First-principles data

- higher manganese silicide Mn₄Si₇: r²SCAN mean atomic volume 11.6 Å^3/atom; vs expt.: volume 12.12 Å³/atom (diffraction)
- GaPt₂Sc (Cmcm, orthorhombic): LDA density of states N(E) averaged over approximately EF ± 0.2 eV 0.453 states/eV per atom
- Mn2FeSi (I4/mmm): WC (remark: doubtful) density of states N(E) averaged over approximately EF ± 0.2 eV 0.834 states/eV per atom, spin polarisation in the vicinity of the Fermi level 86.67 %, maximum site-projected spin moment 2.261 μB
- CH₃F₂NOS (P1̄, triclinic), +2% (100) biaxial strain, out-of-plane dimension fixed: HISS calculated minimum vertical band gap 7.932 eV
- AsMn₂PPt₁₀ (I4/mmm, tetragonal), NM calculation: TPSS density of states N(E) averaged over approximately EF ± 0.4 eV 1.361 states/eV per atom
- CN₄Ta₅ (R3̄m, rhombohedral): r²SCAN lattice constant a 3.128 Å, c-axis lattice parameter 38.10 Å, ρ 15.01 g/cm3, avg. NN distance rNN 2.187 Å, minimum first-shell coordination distance d_min of Ta 2.164 Å, distance from Ta to its farthest first-shell neighbor 2.285 Å
- INiO₃Sr₂ (P4/nmm, tetragonal): r²SCAN mean atomic volume 18.2 Å^3/atom
- Ge₃Se₃SnTe (Pm, monoclinic), shear strain of +2.25% between the [010] and [100] directions: HSE06@PBE calculated minimum vertical band gap 1.030 eV
- CaMgMnGa2 (P4/mmm): TASK density of states N(E) averaged over approximately EF ± 0.2 eV 0.434 states/eV per atom, spin polarisation in the vicinity of the Fermi level 0.38 %, maximum site-projected spin moment 2.896 μB
- HfN (P6̄2m, hexagonal), -3% isotropic strain within the (0001) plane: GGA-PBEsol mean atomic volume 11.9 Å^3/atom; vs expt.: unstrained HfN (Fm-3m): volume 11.53 Å³/atom (diffraction)
- As₅Ga₃In₅Sb₃ (R3m, rhombohedral), +2.4% isotropic strain within the (0001) plane: r²SCAN E_strain 11.40 meV/atom, direction-averaged in-plane stress σip (positive for tension) 2.474 GPa
- As₃NbSc₂ (I4/mmm, tetragonal): LAK (remark: doubtful: it includes the strain energy of another functional's geometry) formation energy per atom -1.00 eV per atom
- Mg₂O₄S (P2/c, monoclinic): MACE-MPA-0+D3(BJ) (machine-learned potential) bulk modulus 44 GPa
- Ca₃In₂O₆ (I4/mmm, tetragonal): r²SCAN mean atomic volume 14.6 Å^3/atom
- Ca₂O₈V₃ (C2/m, monoclinic): GGA-PBEsol density of states N(E) averaged over approximately EF ± 0.4 eV 0.397 states/eV per atom, spin polarisation in the vicinity of the Fermi level 47.76 %, maximum site-projected spin moment 0.674 μB
- Ti4CuNi (P4/mmm), at 2 GPa: r²SCAN density of states N(E) averaged over approximately EF ± 0.2 eV 0.616 states/eV per atom
- O₄SiTi (Pmmm, orthorhombic), -2% isotropic strain within the (001) plane: GGA-PBEsol mean atomic volume 8.9 Å^3/atom
- C₄LaNi₂ (I4₁/amd, tetragonal): HSE formation energy per atom 0.68 eV per atom
- NbIrCo2 (Amm2): r²SCAN calculated bandgap energy 0.00 eV
- As₂SSc₃ (P6₃/mmc, hexagonal): PET-OMat-S (machine-learned potential) (remark: without LO-TO splitting) highest phonon wavenumber at q = 0 (without LO–TO splitting) 280 cm⁻¹
- AlCu₈ (I4/mmm, tetragonal): WC formation energy per atom -0.09 eV per atom
- AgScSeTe (R3m, rhombohedral): GGA-PBEsol calculated minimum vertical band gap 0.569 eV
- BiRhSe (P2₁3, cubic), P = 3 GPa: PBEsol+DMFT max. long-lived d moment (PM state) 0.002 μB, maximum instantaneous local moment of a d shell 1.157 μB
- PtSe₆SnZr (P3m1, trigonal): rVV10 calculated bandgap energy 0.00 eV